Computed values

As measured, BiYO3 (defective fluorite-type cubic, Fm-3m) has a smallest direct gap of 3.6 eV (film, spectroscopic ellipsometry and optical transmission). We ran HSE06 on rhombohedral BiYO$_{3}$ (space group #161) and found that its calculated band gap is 4.30 eV.